DFT results

rhombohedral silver zinc chloride Ag3Zn2Cl10 (R-3, No. 148) by r²SCAN+rVV10 → max. atomic moment 0.35 Bohr magnetons, magnetic polarization J 0.08 T, energy change from FM to the most stable non-FM ordering 1 meV per magnetic atom
rhombohedral iron zirconium oxide FeZrO3 (R-3, No. 148) by r²SCAN+rVV10 → max. atomic moment 3.48 Bohr magnetons, magnetic polarization J 0.80 T, energy change from FM to the most stable non-FM ordering 7 meV per magnetic atom
tetragonal Ag2Ba2CoO2Se2 (I4/mmm, No. 139) by DFT-r2SCAN → max. atomic moment 2.46 Bohr magnetons; vs experimental value: ordered moment = 3.97 μB (for Co, 5 K, powder neutron diffraction)
triclinic LiMnO(SO4) (P-1, No. 2) by r²SCAN+U → max. atomic moment 3.29 Bohr magnetons, magnetic polarization J 0.00 T, energy change from FM to the most stable non-FM ordering -2 meV per magnetic atom
hexagonal Th-U-Au compound ThUAu4 (P6/mmm, No. 191) by DFT-r2SCAN → max. atomic moment 2.52 Bohr magnetons, magnetic polarization J 0.00 T, magnitude of the spin polarisation P at the Fermi energy 0.0 %, energy change from FM to the most stable non-FM ordering -51 meV per magnetic atom
LiCa2OsO6 (P21/c) by DFT-r2SCAN → max. atomic moment 0.43 Bohr magnetons, magnetic polarization J 0.10 T, magnitude of the spin polarisation P at the Fermi energy 100 %, energy change from FM to the most stable non-FM ordering 7 meV per magnetic atom
tetragonal Fe-Co compound Fe2Co (I4/mcm, No. 140) by DFT-PBE → max. atomic moment 2.68 Bohr magnetons, magnetic polarization J 2.16 T, magnitude of the spin polarisation P at the Fermi energy 65 %, energy change from FM to the most stable non-FM ordering 75 meV per magnetic atom; vs experimental value: Fe2Co (phase not stated): saturation magnetisation = 2.43 T (298 K, saturation induction, approximate composition)
cubic Ti-Fe-Co compound TiFeCo2 (Fm-3m, No. 225) by DFT-r2SCAN → max. atomic moment 3.17 Bohr magnetons, magnetic polarization J 1.35 T, magnitude of the spin polarisation P at the Fermi energy 56 %, energy change from FM to the most stable non-FM ordering 168 meV per magnetic atom
grattarolaite (Fe3O3(PO4)) (R3m, No. 160) by DFT-r2SCAN → max. atomic moment 3.71 Bohr magnetons, magnetic polarization J 0.00 T, energy change from FM to the most stable non-FM ordering -247 meV per magnetic atom; vs experimental value: ordered moment = 4.3 μB (rhombohedral, non-centrosymmetric, powder, for Fe)
tetragonal manganese copper hydride MnCuH2 (P4/mmm, No. 123) by DFT-r2SCAN → max. atomic moment 3.52 Bohr magnetons, magnetic polarization J 0.00 T, magnitude of the spin polarisation P at the Fermi energy 0.0 %, energy change from FM to the most stable non-FM ordering -85.1 meV per magnetic atom
tetragonal Th-Mn-Be compound ThMn2Be2 (I4/mmm, No. 139) by DFT-r2SCAN → max. atomic moment 3.42 Bohr magnetons, magnetic polarization J 0.00 T, magnitude of the spin polarisation P at the Fermi energy 0.0 %, energy change from FM to the most stable non-FM ordering -135 meV per magnetic atom
orthorhombic rubidium cobalt fluoride RbCo2F7 (Amm2, No. 38) by r²SCAN+U → max. atomic moment 3.08 Bohr magnetons, magnetic polarization J 0.00 T, energy change from FM to the most stable non-FM ordering -167 meV per magnetic atom
monoclinic rubidium iron oxide RbFe2O4 (C2/m, No. 12) by r²SCAN+U → max. atomic moment 3.97 Bohr magnetons, magnetic polarization J 0.00 T, magnitude of the spin polarisation P at the Fermi energy 100 %, energy change from FM to the most stable non-FM ordering -47 meV per magnetic atom
CoS2O6 (R-3) by r²SCAN+U → max. atomic moment 2.65 Bohr magnetons, magnetic polarization J 0.00 T, energy change from FM to the most stable non-FM ordering -4 meV per magnetic atom
KGdPdO3 (C2/m) by r²SCAN+rVV10 → max. atomic moment 6.84 Bohr magnetons, magnetic polarization J 0.00 T, energy change from FM to the most stable non-FM ordering -2 meV per magnetic atom
tetragonal Ba2Mn3Sb2Te2 (P-4m2, No. 115) by DFT-r2SCAN → max. atomic moment 4.41 Bohr magnetons, magnetic polarization J 0.21 T, energy change from FM to the most stable non-FM ordering -222 meV per magnetic atom
orthorhombic hafnium niobium fluoride HfNbF3 (Pmmm, No. 47) by DFT-r2SCAN → max. atomic moment 1.23 Bohr magnetons, magnetic polarization J 0.00 T, magnitude of the spin polarisation P at the Fermi energy 0.0 %, energy change from FM to the most stable non-FM ordering -107 meV per magnetic atom
rhombohedral manganese iron tungsten oxide Mn2FeWO6 (R3, No. 146) by DFT-r2SCAN → max. atomic moment 4.04 Bohr magnetons, magnetic polarization J 0.00 T, energy change from FM to the most stable non-FM ordering -117 meV per magnetic atom
BaLaMn2O6 (Fm-3m) by r²SCAN+U → max. atomic moment 3.14 Bohr magnetons, magnetic polarization J 0.68 T, magnitude of the spin polarisation P at the Fermi energy 100 %, energy change from FM to the most stable non-FM ordering 40 meV per magnetic atom; vs experimental value: BaLaMn2O6 (A-site ordered perovskite, tetragonal, P4/mmm): saturation moment per atom = 0.6 μB (in 5 T field, magnetization)
tetragonal vanadium technetium oxide VTcO4 (I4_1md, No. 109) by DFT-r2SCAN → max. atomic moment 1.50 Bohr magnetons, magnetic polarization J 0.00 T, energy change from FM to the most stable non-FM ordering -10 meV per magnetic atom
rhombohedral Mn2GeRuO6 (R3, No. 146) by r²SCAN+U → max. atomic moment 4.09 Bohr magnetons, magnetic polarization J 0.87 T, energy change from FM to the most stable non-FM ordering 12 meV per magnetic atom
monoclinic Ni3O2(BO3) (P2/m, No. 10) by DFT-r2SCAN (remark: the magnetic order is undecided) → max. atomic moment 1.67 Bohr magnetons, magnetic polarization J 0.14 T, magnitude of the spin polarisation P at the Fermi energy 89 %, energy change from FM to the most stable non-FM ordering -14 meV per magnetic atom
orthorhombic francium iron fluoride FrFeF4 (Pmma, No. 51) by r²SCAN+U → max. atomic moment 4.02 Bohr magnetons, magnetic polarization J 0.00 T, energy change from FM to the most stable non-FM ordering -98 meV per magnetic atom
rhombohedral barium iron oxide BaFeO3 (R3m, No. 160) by DFT-r2SCAN → max. atomic moment 3.57 Bohr magnetons, magnetic polarization J 0.00 T, energy change from FM to the most stable non-FM ordering -27 meV per magnetic atom; vs experimental value: BaFeO3 (cubic perovskite, Pm-3m): saturation moment per atom = 0.7 μB (powder, in a saturating field, magnetisation)